{"compound": "KCu₄TeS₂", "space_group": "P4/mmm, #123", "method": "r²SCAN", "cell volume per atom [Å3/atom]": 18.9}
{"compound": "intermetallic Ba₂NdAg₂", "space_group": "P4/mbm, #127", "method": "GGA-PBEsol", "cell volume per atom [Å3/atom]": 33.0}
{"compound": "intermetallic ScNbFeAl₃", "space_group": "R3̄m, #166", "method": "r²SCAN", "cell volume per atom [Å3/atom]": 16.0}
{"compound": "calcium diazenide (CaN₂)", "space_group": "I4/mmm, #139", "method": "r²SCAN", "cell volume per atom [Å3/atom]": 12.9}
{"compound": "Ag₁₂Ir₁₁AsS₂₄", "space_group": "P3̄m1, #164", "method": "r2SCANh", "cell volume per atom [Å3/atom]": 19.7}
{"compound": "Sr2Nd2O5", "space_group": "R-3m", "method": "r²SCAN", "cell volume per atom [Å3/atom]": 16.4}
{"compound": "titanium vanadium selenide (TiVSe₄)", "space_group": "P2/m, #10", "method": "r2SCAN+rVV10", "cell volume per atom [Å3/atom]": 21.2}
{"compound": "intermetallic VNiPt", "space_group": "Imm2, #44", "method": "r²SCAN", "cell volume per atom [Å3/atom]": 12.8}
{"compound": "mercury cadmium oxide (HgCd₂O₃)", "space_group": "R3̄m, #166", "method": "r²SCAN", "cell volume per atom [Å3/atom]": 15.1}
{"compound": "magnesium nickel oxide (Mg₄NiO₅)", "space_group": "Ama2, #40", "method": "r2SCAN+U", "cell volume per atom [Å3/atom]": 9.4}
{"compound": "ordered Mg₀.₈Zn₀.₂O", "space_group": "I4/m, #87", "method": "r2SCAN+rVV10", "cell volume per atom [Å3/atom]": 9.3}
{"compound": "ordered Cs₀.₅Rb₀.₅Sc₂Hf₃N₆", "space_group": "P2/m, #10", "method": "r²SCAN", "cell volume per atom [Å3/atom]": 13.1}
{"compound": "farringtonite magnesium phosphate", "space_group": "P2₁/c, #14", "method": "r²SCAN", "cell volume per atom [Å3/atom]": 12.2, "experimental value": "volume = 12.18 Å³/atom (diffraction)"}
{"compound": "RbScTe2", "space_group": "R-3m", "method": "r2SCANh", "cell volume per atom [Å3/atom]": 34.3}
{"compound": "rubidium zinc sulfide (Rb₂Zn₃S₄)", "space_group": "Ibam, #72", "method": "r2SCAN+rVV10", "cell volume per atom [Å3/atom]": 23.4}
{"compound": "BeI2", "space_group": "Ibam", "method": "HSE06+D3", "cell volume per atom [Å3/atom]": 32.0, "experimental value": "volume = 34.29 Å³/atom (diffraction)"}
{"compound": "thallium lutetium zirconium oxide (TlLuZr₂O₆)", "space_group": "R3̄, #148", "method": "r²SCAN", "cell volume per atom [Å3/atom]": 18.6}
{"compound": "La3BC2O", "space_group": "Cmcm", "method": "r²SCAN", "cell volume per atom [Å3/atom]": 17.3}
{"compound": "intermetallic KTi₂Ta₄Bi₂", "space_group": "I4/mmm, #139", "method": "r²SCAN", "cell volume per atom [Å3/atom]": 21.7}
{"compound": "ordered ZnSn₀.₅Si₀.₅N₂", "space_group": "Pmn2₁, #31", "method": "HSE", "cell volume per atom [Å3/atom]": 11.7}
{"compound": "osmium boride (Os₂B₃)", "space_group": "P6₃/mmc, #194", "method": "r²SCAN", "cell volume per atom [Å3/atom]": 9.6}
{"compound": "TiV2WO10", "space_group": "Pc", "method": "r²SCAN", "cell volume per atom [Å3/atom]": 15.4}
{"compound": "tantalum niobium carbide (Ta₄Nb₃C₆)", "space_group": "R3, #146", "method": "r²SCAN", "cell volume per atom [Å3/atom]": 12.0}
{"compound": "NaYGeS3", "space_group": "P21/m", "method": "r2SCAN+rVV10", "cell volume per atom [Å3/atom]": 22.5}
{"compound": "lead zirconium nitride (Pb₆Zr₁₅N₁₀)", "space_group": "P3̄m1, #164", "method": "r²SCAN", "cell volume per atom [Å3/atom]": 16.6}
{"compound": "RbGd₂H₂S₂", "space_group": "P6₃/mmc, #194", "method": "r²SCAN", "cell volume per atom [Å3/atom]": 21.1}
{"compound": "copper(II) chromate (CuCrO₄)", "space_group": "P1̄, #2", "method": "r2SCAN+U+rVV10", "cell volume per atom [Å3/atom]": 13.1}
{"compound": "Cr4C3N", "space_group": "P-6m2", "method": "r²SCAN", "cell volume per atom [Å3/atom]": 8.1}
{"compound": "lanthanum aluminum arsenide (LaAlAs₂)", "space_group": "I4̄2d, #122", "method": "HSE06+D3", "cell volume per atom [Å3/atom]": 23.4}
{"compound": "ordered Hg₀.₇₅Cd₀.₂₅O", "space_group": "C2, #5", "method": "r2SCAN+rVV10", "cell volume per atom [Å3/atom]": 15.3}
{"compound": "PaGe", "space_group": "P63/mmc", "method": "r²SCAN", "cell volume per atom [Å3/atom]": 25.5}
{"compound": "lithium iridium tin germanide (LiIr₂Sn₂Ge₂)", "space_group": "R3̄m, #166", "method": "r²SCAN", "cell volume per atom [Å3/atom]": 17.2}